Calculated properties

SrHfO3 (space group Imma) (+0.5% uniaxial strain along [100]) was studied in DFT-PBEsol, where its distance from strontium to the furthest atom in its first coordination sphere equals 2.617 Å and its avg. transverse strain ε_T equals -0.115 %. Hf1 O6 Sn2 Ti1 (space group P4/mmm, #123) was studied in DFT-r2SCAN (remark: doubtful: it includes the strain energy of another functional's geometry), where its enthalpy of formation equals -2.5 eV per atom. Cs2 Ge1 I6 (space group Fm-3m, #225) (under uniaxial strain of -2.4% in the [110] direction) was studied in SevenNet-0 (machine-learned potential) (remark: without LO-TO splitting), where its maximum zone-center phonon frequency (no LO-TO splitting) equals 131 1/cm. Al1 Ga1 O3 (space group Pmn21, #31) ((001) biaxial strain, ε = -1%) was studied in DFT-PBEsol (remark: doubtful), where its hole effective mass m_h* harmonically averaged over directions equals 2.335 m0. Within PET-OMAD-S (machine-learned potential), Ga1 Hg1 In1 Te4 (space group I-4, #82) is found to have a B_0 of 26 GPa. wurtzite SiGe (under uniaxial strain of +1.2% in the [11-20] direction) was studied in DFT-PBEsol, where its avg. transverse strain ε_T equals -0.216 %. As measured, As1 Ga1 (F-43m) has a highest zone-centre phonon of 268.2 cm⁻¹ (far-infrared ellipsometry). As1 Ga1 was studied in PET-MAD-S 1.6 (machine-learned potential) (remark: without LO-TO splitting), where its maximum zone-center phonon frequency (no LO-TO splitting) equals 260 1/cm. As measured, GeTe2 (phase not stated) has an optical gap of 0.82 eV (film, annealed at 100 °C, partly crystallised, Tauc plot). Within DFT (LDA), GeTe2 (space group P3221) is found to have a theoretical E_gap of 0.0 eV. Within PET-OMAD-S (machine-learned potential), Ga1 Si1 Ti2 (space group P63/mmc, #194) is found to have an isotropic shear modulus μ (Hill approximation) of 21.67 GPa, a Young's modulus (Voigt–Reuss–Hill average) of 60.76 GPa, a c11 of 102.5 GPa, a c12 of 99.94 GPa, a c13 of 98.10 GPa and a c33 of 159.0 GPa. Ba1 Bi2 Mn2 (space group I4/mmm, #139) was studied in SCAN (remark: not the ground state), where its net magnetization equals 1.8 μB per atom. Within DFT (LDA), Al1 N2 Nb1 (space group P-3m1, #164) ((0001) biaxial strain, ε = +1.2%) (remark: doubtful) is found to have a mean carrier speed at the Fermi energy of 4.468 10⁵ m/s. Mg1 Pb1 Se1 Te1 (space group P3m1, #156) (P = 4.5 GPa) was studied in DFT-PBEsol, where its atomic volume equals 30 Å³ per atom. Within PBE+D3(BJ), Mo1 S2 Se2 W1 (space group Pm, #6) (remark: without LO-TO splitting) is found to have a maximum zone-center phonon frequency (no LO-TO splitting) of 429 1/cm. TaNbC (space group P3m1) (+3% biaxial strain in the (11-20) plane) was studied in SevenNet-l3i5 (machine-learned potential), where its atomic volume equals 15 Å³ per atom. Al2SeS (space group P-6m2) was studied in PET-OMat-S+D3(BJ) (machine-learned potential), where its isotropic shear modulus μ (Hill approximation) equals 18.87 GPa, its Young's modulus (Voigt–Reuss–Hill average) equals 47.34 GPa, its c11 equals 98.03 GPa, its c12 equals 29.64 GPa, its c13 equals 11.10 GPa and its c33 equals 34.07 GPa. Within HSE06@PBE, a two-dimensional crystal of Br4 Cl1 Ge4 N1 is found to have a theoretical minimum direct energy gap of 3.173 eV. Measurements on La2O3 (P-3m1) find a formation enthalpy of -1794 kJ/mol (A-type). hexagonal La2O3 (space group P-3m1) was studied in PW91, where its enthalpy of formation equals -3.4 eV per atom. Within rev-vdW-DF2, GaBN2 (space group Pmm2) is found to have an atomic volume of 11 Å³ per atom. Within DFT-PBE, Hf1 Si4 Ti1 (space group Amm2, #38) (under uniaxial strain of -0.5% in the [001] direction) is found to have a ΔE vs. the undeformed cell of 0.210 meV/atom and a uniaxial stress σ (positive in tension) of -0.745 GPa. As1 Ga2 P1 (space group Cm, #8) was studied in DFT-PBE (remark: doubtful: it includes the strain energy of another functional's geometry), where its enthalpy of formation equals -0.4 eV per atom. Hf1 N1 (space group Fm-3m, #225) (using the TiN cell parameters) was studied in DFT-PBE, where its density of electronic states g(E) within roughly 0.2 eV on either side of the Fermi level equals 0.251 states/eV per atom and its mean carrier speed at the Fermi energy equals 12.51 10⁵ m/s. In the lab, Fe (Im-3m) shows a volume of 11.70 Å³/atom (8 K, diffraction). Within DFT-PBEsol, bcc Fe (space group Im-3m, #229) is found to have an atomic volume of 11 Å³ per atom. Experimentally, W (Im-3m) has a longitudinal speed of sound of 5.183 km/s, a transverse speed of sound of 2.883 km/s (297 K, isotropic average from single-crystal elastic constants) and a Debye temperature of 400 K (calorimetric, low-temperature limit). Within PET-OMat-S (machine-learned potential), W is found to have a speed of sound (longitudinal, polycrystalline) of 5.052 km/s, an isotropic aggregate V_S of 2.740 km/s and a θ_D^el of 359.9 K. Y6ScInN8 (space group R-3m) was studied in PET-OMat-S (machine-learned potential), where its atomic volume equals 14 Å³ per atom.